DFT results

NaCaLa$_{4}$Pt$_{6}$As$_{6}$ (#148)
functional: GGA-PBEsol
compression modulus: 101 GPa

Sr$_{2}$NiF$_{6}$ (#147)
functional: r2SCAN+U+rVV10
compression modulus: 90 GPa

HoAuO$_{2}$ (#194)
functional: r²SCAN
compression modulus: 132 GPa

AcTh2P3 (Immm)
functional: r²SCAN
compression modulus: 99 GPa

LaCuSb (#194)
functional: r²SCAN
compression modulus: 71 GPa

RbAc$_{5}$P$_{4}$Te$_{2}$ (#164)
functional: r²SCAN
compression modulus: 48 GPa

Sb3AsTe2 (P-3m1)
functional: r2SCAN+D4
compression modulus: 34 GPa

Zr4Be2Al2C7 (P-3m1)
functional: r²SCAN
compression modulus: 194 GPa

ZrV2N3 (Immm)
functional: r²SCAN
compression modulus: 245 GPa

CsCu3Co4Ge2O12 (C2/m)
functional: r2SCAN+U
compression modulus: 95 GPa

CaNi4Ga6 (P-6m2)
functional: r²SCAN
compression modulus: 118 GPa

CdS (C2/m)
functional: r2SCAN+rVV10
compression modulus: 32 GPa
lab value: CdS (P63mc): bulk modulus = 61.5 GPa

Li$_{2}$GeI$_{4}$ (#166)
functional: r2SCAN+rVV10
compression modulus: 14 GPa

Rh3SnBi (Pnma)
functional: r²SCAN
compression modulus: 153 GPa

Sc$_{6}$HfNb$_{5}$O$_{24}$ (#2)
functional: r²SCAN
compression modulus: 148 GPa

Y7HfW7SiO32 (P1)
functional: r2SCAN+U
compression modulus: 146 GPa

MgThGe$_{3}$O$_{9}$ (#148)
functional: r²SCAN
compression modulus: 195 GPa

Ca3(AsO4)2 (R-3c)
functional: r²SCAN
compression modulus: 91 GPa

Ca2Th2C5 (Pbam)
functional: r²SCAN
compression modulus: 88 GPa

TiSnO$_{4}$ (#60)
functional: r²SCAN
compression modulus: 214 GPa

Al$_{12}$C$_{5}$S$_{8}$ (#82)
functional: r2SCAN+rVV10
compression modulus: 104 GPa

CaN$_{2}$ (#139)
functional: r²SCAN
compression modulus: 87 GPa
lab value: bulk modulus = 89 GPa (298 K, synchrotron powder XRD in a diamond-anvil cell)

CsSc3RuRhSn (I4/mmm)
functional: r²SCAN
compression modulus: 34 GPa

CdSb$_{2}$O$_{6}$ (#162)
functional: r²SCAN
compression modulus: 128 GPa